According to rev-vdW-DF2, TiHfS2Se2 (space group P2/m, no. 10) (cell parameters taken from HfZrS2Se2) has a bulk modulus of 24 GPa.

According to SCAN, Nb2CaKO6 (space group Cmmm, no. 65) ([010]–[001] shear strain: +4.5%) has a density of states within about 0.2 eV of the Fermi level of 0.180 states/eV per atom.

According to HSE06, Cu6Ni (space group C2/m, no. 12) (+1.5% axial strain along [010] at fixed cross-section) has a density of states within about 0.2 eV of the Fermi level of 0.269 states/eV per atom, an energy relative to the unstrained cell of 1.477 meV/atom and a uniaxial stress, positive in tension of 2.840 GPa.

According to OFR2, UNCl (space group P4/nmm) (remark: doubtful) has a density of states within about 0.2 eV of the Fermi level of 1.000 states/eV per atom and a spin polarisation near the Fermi level of 99.99 %.

At the LDA (VWN) level, digallium tetrabromide (space group C2/m, no. 12) (pressure: 6 GPa) shows a mean electron effective mass of 0.28 electron masses.

According to MN12-SX, 2H-copper aluminum dioxide ([1-100]–[0001] shear strain: +4.5%) has a theoretical band gap of 3.66 eV.

At the LDA level, Zr3S3Se2Te (space group P3m1) shows a theoretical band gap of 0.00 eV.

At the HSE06 level, Pb2YSbO6 (space group Fm-3m) shows a theoretical smallest direct gap of 3.634 eV and a median energy of the optical transitions of 7.607 eV.

According to PBEsol+DMFT, Au2Co5FeN2 (space group I4/mmm, no. 139) has a theoretical band gap of 0.00 eV.

According to r2SCAN, Zr4NiGaN2 (space group P-6m2) (+1.5% biaxial strain in the (0001) plane) has a volume of 15.7 Å³ per atom.

According to r2SCAN, CdHg2STe2 (space group I-4m2, no. 119) has a shear modulus (Hill average) of 12.54 GPa, a Young's modulus (Hill average) of 34.43 GPa, an elastic constant C11 of 70.10 GPa, an elastic constant C12 of 27.28 GPa, an elastic constant C13 of 39.36 GPa and an elastic constant C33 of 53.71 GPa.

At the PBEsol+DMFT level, Ni2VSe6 (space group C2/m, no. 12) shows a largest lasting moment of a d shell in the paramagnet of 1.276 μB, a largest instantaneous moment of a d shell of 2.101 μB and a mass enhancement of the quasiparticles of 2.041.

According to r2SCAN, MgIn2SiN4 (space group I-42m) (+1.6% biaxial strain in the (001) plane) has a volume of 13.1 Å³ per atom.

According to r2SCAN, GaNb4C2P (space group P-6m2, no. 187) (pressure: 3 GPa) has a density of states within about 0.2 eV of the Fermi level of 0.354 states/eV per atom.

At the r2SCAN+rVV10 level, TaMoTiSe6 (space group P3m1, no. 156) shows a volume of 21.5 Å³ per atom.

According to r2SCAN, TiCu2BaS4 (space group I222, no. 23) (pressure: 4.5 GPa) has a mean electron effective mass of 0.63 electron masses.

At the HSE06+D3 level, elemental selenium (space group R-3, no. 148) (pressure: 1.5 GPa) shows a volume of 25.9 Å³ per atom. In the lab, Se (R-3) at ambient pressure shows a volume of 27.51 Å³/atom (diffraction).

According to r2SCAN, AuCu7 (space group Fm-3m) has a volume of 12.4 Å³ per atom.

According to MACE-MPA-0 (machine-learned potential), lanthanum orthochromite (space group R-3c, no. 167) has a volume of 12.3 Å³ per atom. In the lab, it shows a volume of 11.79 Å³/atom (diffraction).

According to HLE16, 3R-copper indium oxide ([1-100]–[11-20] shear strain: +3%) (remark: doubtful) has a hole mass (harmonic mean over directions) of 3.290 m_e.

At the MACE-MPA-0 (machine-learned potential) level, Ti5Pb4 (space group I4/mmm) shows a lowest optical phonon at the zone centre (negative if imaginary) of 20.21 cm⁻¹.

At the PBEsol level, Y4Ir7Ge6 (space group Im-3m) shows a theoretical band gap of 0.00 eV.

At the HSE06+D3 level, WMo2S2Se4 (space group Cm) shows a volume of 19.4 Å³ per atom.

At the r2SCAN level, Cu3V (space group P63/mmc, no. 194) (cell parameters taken from VPd3) shows a theoretical band gap of 0.00 eV.

According to MS1, Au2AgCsSe2 (space group C2/m, no. 12) (+1.6% equibiaxial strain in (001), other strain components zero) has a theoretical smallest direct gap of 2.345 eV.

According to mBEEF, In2Al2NAs3 (space group Pmm2) (+1% uniaxial strain along [001]) has a density of states within about 0.2 eV of the Fermi level of 0.021 states/eV per atom.

According to r2SCAN+rVV10, MnCa2I6 (space group R-3, no. 148) has an elastic constant C44 of 5.44 GPa, a largest spin moment on one atom of 4.492 μB and a Poisson's ratio (Hill average) of 0.262.

At the r2SCAN level, MgHg2Be2Te5 (space group I-4m2) shows a mean electron effective mass of 0.12 electron masses.

According to PET-MAD-S 1.6+D3(BJ) (machine-learned potential), GeAsSe (space group Pnna, no. 52) (under biaxial strain of +0.75% in the (001) plane) has an energy relative to the unstrained cell of 0.791 meV/atom and a mean in-plane stress, positive in tension of 0.652 GPa.

According to MGGAC, SnGeSi7C3 (space group Cm, no. 8) (-4.5% equibiaxial strain in (001), other strain components zero) has a density of states within about 0.4 eV of the Fermi level of 0.139 states/eV per atom.

According to G0W0+BSE, Li2BaSiO4 (space group I-42m) (+2% biaxial strain in the (100) plane) has a reflectance at 589 nm of 7.997 % and a refractive index at 589 nm of 1.789.

At the optB88-vdW level, Ga2Au2Pt3 (space group R-3m, no. 166) (remark: doubtful: it includes the strain energy of another functional's geometry) shows a formation energy of -0.28 eV per atom.